Calculated properties

MnTiAs in P4/nmm, tetragonal; DFT-r2SCAN; net spin moment: 0.6 μ_B/atom
delafossite silver nickel oxide in R-3m, rhombohedral; r2SCAN+U; ΔEf: -0.8 eV/atom
RbYbBr3 in P4/mbm; DFT-HSE06; theoretical band gap Eg: 2.9 eV
Li2ScInBr6 in Cmc21; r2SCAN+rVV10; volume: 27 Å³ per atom
CsSrCl3 (cesium strontium chloride) in R-3, rhombohedral; r2SCAN+rVV10; εp of occupied Cs states: -5.65 eV; energy of the Cl p band bottom relative to the Cs p band top: 4.33 eV
Pb3SiO5 in R3; r2SCAN+rVV10; volume: 16 Å³ per atom
Cu4LaSi2 in Cmmm, orthorhombic; DFT-r2SCAN; D_calc: 6.87 g/cm³; E_hull (compound itself excluded from the hull): 44 meV per atom; atomization energy per atom: 4.52 eV/atom; D(EF): 0.29 per eV per atom
Au4In3Sn3 in P3m1; DFT-r2SCAN; net spin moment: 0.0 μ_B/atom
BeCa2P2 in I-42d, tetragonal; DFT-HSE06; theoretical minimum direct energy gap: 1.78 eV; D_calc: 2.55 g/cm³
Cu3NaS3 in P-6m2, hexagonal; DFT-r2SCAN; D_calc: 4.29 g/cm³; E_hull (compound itself excluded from the hull): 86 meV per atom; atomization energy per atom: 3.55 eV/atom; D(EF): 0.49 per eV per atom
MnNi2O6 in P-31m, trigonal; r2SCAN+rVV10; D_calc: 5.00 g/cm³; E_hull (compound itself excluded from the hull): 60 meV per atom; atomization energy per atom: 4.64 eV/atom
Ni2O3 in R-3; r2SCAN+U; volume: 9 Å³ per atom
Ti2PbO5 in Ima2, orthorhombic; DFT-HSE06; theoretical band gap Eg: 3.5 eV
HgTlF3 in Pm-3m, cubic, compare: mixture; DFT (LDA); V_LDA: 17.47 Å³ per atom; LDA formation energy: -1.606 eV/atom
Mo4K2O11 in R-3c, rhombohedral; DFT-r2SCAN; volume: 12 Å³ per atom
GeSi2O6 in I-42d, tetragonal; DFT-r2SCAN; D_calc: 2.75 g/cm³; E_hull (compound itself excluded from the hull): 40 meV per atom; atomization energy per atom: 5.94 eV/atom
LuLaSe3 in Cmcm, orthorhombic; DFT-HSE06; theoretical band gap Eg: 1.1 eV
Cu2Na4Se3 in I4/mmm, tetragonal; DFT-HSE06; theoretical band gap Eg: 1.4 eV
VCsBr3 in P6_3/mmc, hexagonal; DFT-PBE; largest site-resolved magnetic moment: 2.39 μ_B; μ0M: 0.00 T; magnetic energy difference ΔE = E_other − EFM (lowest-energy other order): -147 meV per magnetic atom [measured: ordered moment = 1.87 μB (for V, neutron diffraction)]
Mo3W3K2Se6 in P-6, hexagonal; r2SCAN+rVV10; net spin moment: 0.0 μ_B/atom
YAP (yttrium monoaluminate); DFT-HSE06; theoretical band gap Eg: 7.4 eV
Mo6HgS8 in P-1, triclinic; DFT-r2SCAN; volume: 20 Å³ per atom
SrTiB2O6 in P6_3/m, hexagonal; DFT-r2SCAN; volume: 11 Å³ per atom
FeBr2·2H2O in Cm; r2SCAN+U+rVV10; ΔEf: -1.0 eV/atom